Simulation summary

With HLE17, we obtain for the neutral palladium self-interstitial (Pd_{i}) in LaPd6Bi (space group P4/mmm, No. 123) (32-atom cell) a density of states within about 0.4 eV of the Fermi energy of 0.411 states/eV per atom.
Calculations on the Sc5GeTe4(110) surface (space group I4/m, No. 87) (12.9 Å film) with HSE06 hybrid DFT yield a calculated band gap of 0.00 eV.
Calculations on the CoCuAl(100) surface (space group P21/m, No. 11) (15.4 Å film) with vdW-DF-cx yield a net magnetization of 0.45 μB/atom.
Calculations on tin incorporated on the gallium sublattice (Sn_{Ga}) in Ti2Ga (space group I4/mmm, No. 139) (1 in 9) with GGA-PBEsol yield a ΔE_sub of 0.17 eV.
Calculations on boron incorporated on the gallium sublattice (B_{Ga}) in InGa2Al3P6 (space group P1, No. 1) (1 in 6) with DD-RSH-CAM yield a calculated widest gap in the density of states around E_F of 2.441 eV and a calculated E_gap (HOMO-LUMO) of 2.441 eV.
With TM, we obtain for the ScZrTaO6(100) surface (space group P42nm, No. 102) (4.8 Å film) (remark: doubtful: it includes the strain energy of another functional's geometry) a surface formation energy of 1.29 J/m^2.
With optPBE-vdW, we obtain for cadmium incorporated on the copper sublattice (Cd_{Cu}) in Zr2CuS4 (space group I41/amd, No. 141) (1 in 4) a density of states within about 0.4 eV of the Fermi energy of 0.440 states/eV per atom.
With HSE06 hybrid DFT, we obtain for chlorine incorporated on the carbon sublattice (Cl_{C}) (site 4 of 4) in ordered Ta1.75Nb0.25C (space group P3m1, No. 156) (1 in 16) a calculated E_gap (HOMO-LUMO) of 0.000 eV.
Calculations on titanium incorporated on the copper sublattice (Ti_{Cu}) in AuCu I (1 in 16) with HSE06 hybrid DFT yield a ΔE_sub of -0.42 eV.
Calculations on a neutral missing zinc atom (V_{Zn}) (site 1 of 2) in ordered Ba0.5Sr1.5Zn (space group C2/m, No. 12) (36-atom cell, from the pure elements) with GGA-PBEsol yield a defect formation energy of 0.61 eV.
With HSE06 hybrid DFT, we obtain for wurtzite ZnS (space group P63mc, No. 186) a lattice parameter a of 3.834 Å and a unit-cell edge length c of 6.279 Å. Experimentally, ZnS (P63mc) has a = 3.811, c = 6.234 Å (wurtzite, 300 K).
With r2SCAN meta-GGA, we obtain for VRuCoGa (space group P4mm, No. 99) a density of states within about 0.2 eV of the Fermi energy of 0.522 states/eV per atom, a mean magnitude of the group velocity on the Fermi surface of 2.031 10⁵ m/s, a degree of spin polarisation around E_F of 83.19 % and a largest local spin magnetic moment μ_spin of 1.049 Bohr magnetons.
With GGA-PBEsol, we obtain for PdSe (space group P42/mmc, No. 131) an atomic volume of 21.4 Å³/atom. As measured, PdSe (P42/mbc) has a volume of 19.50 Å³/atom (153 K, diffraction).
Calculations on the RbNaTlBi(11-20) surface (space group R3m, No. 160) (10.6 Å film) with SCAN yield a calculated min. direct gap of 0.794 eV.
With r2SCAN meta-GGA, we obtain for the CoNiCu(110) surface (space group P4mm, No. 99) (3.5 Å film) a surface formation energy of 2.19 J/m^2.
Calculations on a neutral Ni-on-V antisite in Zr2VNi3 (space group R-3m) (24-atom cell, from the pure elements) with MS1 (remark: doubtful: it includes the strain energy of another functional's geometry) yield a defect formation energy of -0.76 eV.